Computed values

| crystal | symmetry | theory | average volume per atom [Å³ per atom] | experimental value |
|---|---|---|---|---|
| monoclinic Zr4S7Se | Cm, monoclinic | r2SCAN+D3(BJ) | 23.1 | - |
| monoclinic Au2Cu8Ge | C2/m, monoclinic | r²SCAN | 13.6 | - |
| hexagonal Mg3ZnAl3Ge2 | P-62m, hexagonal | r²SCAN | 17.9 | - |
| Ba2Si3O8 | P21/c | rigid-ion Morse (force field) | 16.2 | volume 15.64 Å³/atom (diffraction) |
| Mg4Ag3Al | P4/mmm | GGA-PBEsol | 18.0 | - |
| monoclinic CePd2Al8 | C2/m, monoclinic | PET-OMat-S (machine-learned potential) | 17.8 | - |
| orthorhombic bismuth metasilicate | Cmc21, orthorhombic | HSE | 14.1 | - |
| monoclinic InGa3TeSe3 | Cm, monoclinic | HSE06+D3 | 28.0 | - |